{"formula": "IrTe", "sg": "P6_3/mmc", "xc": "r2SCAN", "density [g/cm³]": 13.10, "energy above competing phases [meV/atom]": 333, "cohesive energy [eV/atom]": 4.62, "states at Fermi level [per eV per atom]": 0.48}
{"formula": "Th2Pt5In4", "sg": "I4/mmm", "xc": "r2SCAN", "density [g/cm³]": 13.15, "energy above competing phases [meV/atom]": 172, "cohesive energy [eV/atom]": 5.32, "states at Fermi level [per eV per atom]": 0.38}
{"formula": "CsTaB2O6", "sg": "Pmn2_1", "xc": "r2SCAN", "electronic permittivity by r2SCAN": 3.18}
{"formula": "plutonium hexaboride", "sg": "Pm-3m", "xc": "r2SCAN", "density [g/cm³]": 7.37, "energy above competing phases [meV/atom]": -57, "cohesive energy [eV/atom]": 6.28, "states at Fermi level [per eV per atom]": 0.36, "expt.": "density 7.31 g/cm³ (X-ray)"}
{"formula": "YbAu2", "sg": "I4/mmm", "xc": "PBE", "magnetic moment [μB/atom]": 0.00}
{"formula": "terbium sesquisulfide", "sg": "Cmcm", "xc": "r2SCAN", "remark": "4f moments left out", "magnetic moment [μB/atom]": 0.00}
{"formula": "Ba5CaIn2O2", "sg": "I4/mmm", "xc": "r²SCAN+rVV10", "theoretical band gap [eV]": 0.00}
{"formula": "Cs3NF6", "sg": "P-1", "xc": "r2SCAN", "density [g/cm³]": 3.81, "cohesive energy [eV/atom]": 2.99}
{"formula": "gamma-SeO2", "sg": "Pmc21", "xc": "r²SCAN+rVV10", "volume [Å³/atom]": 13.9, "expt.": "SeO2 (P42/mbc): volume 14.75 Å³/atom (286 K, diffraction)"}
{"formula": "Na2CoO3", "sg": "C2/m", "xc": "r²SCAN+U", "largest atomic moment [μB]": 1.00, "magnetisation [T]": 0.00, "lead of parallel spins over the best other order [meV per magnetic atom]": -16}
{"formula": "TaWCN", "sg": "Pmm2", "xc": "r2SCAN", "volume [Å³/atom]": 10.6}
{"formula": "TlVCl2F", "sg": "Cmcm", "xc": "r²SCAN+rVV10", "magnetic moment [μB/atom]": 0.00}
{"formula": "RbLiMnO3", "sg": "Cmcm", "xc": "r²SCAN+U", "theoretical band gap [eV]": 1.49}
{"formula": "Y2HgO4", "sg": "Fd-3m", "xc": "PBE", "density [g/cm³]": 6.48, "energy above competing phases [meV/atom]": 97, "cohesive energy [eV/atom]": 5.56}
{"formula": "TlTaWO6", "sg": "Imma", "xc": "r2SCAN", "volume [Å³/atom]": 15.4}
{"formula": "B36O5", "sg": "Cm", "xc": "r2SCAN", "density [g/cm³]": 2.59, "energy above competing phases [meV/atom]": 14, "cohesive energy [eV/atom]": 6.38}
{"formula": "SrZnSiO4", "sg": "Cc", "xc": "PBE", "magnetic moment [μB/atom]": 0.00}
{"formula": "Cs2AgBiF6", "sg": "Fm-3m", "case": "gap: HSE06", "xc": "the Bethe-Salpeter equation (on r²SCAN's bands, from HSE06's gap)", "photon energy of the first bright exciton (counted from HSE06's gap) [eV]": 4.20}
{"formula": "SiAs2O4", "sg": "P4_2/m", "xc": "r2SCAN", "density [g/cm³]": 2.80, "energy above competing phases [meV/atom]": 239, "cohesive energy [eV/atom]": 4.77}
{"formula": "BiMnO3", "sg": "Pna21", "xc": "r2SCAN", "formation energy [eV/atom]": -1.67}
{"formula": "CdSn2Cl6", "sg": "Amm2", "xc": "the learned potential PET-MAD, at its own relaxed structure and not DFT's", "volume, as a learned potential alone relaxes it [Å³ per atom]": 26.29, "formation energy, as a learned potential alone relaxes it [eV per atom]": -1.172, "energy above rivals, as a learned potential alone relaxes it [meV per atom]": 53}
{"formula": "LaNi2Ru3", "sg": "P6/mmm", "xc": "PBEsol", "formation energy [eV/atom]": -0.01}
{"formula": "GeReF8", "sg": "Amm2", "xc": "r²SCAN+rVV10", "magnetic moment [μB/atom]": 0.00}
{"formula": "KIrSn4", "sg": "I4/mcm", "xc": "r2SCAN", "formation energy [eV/atom]": -0.23}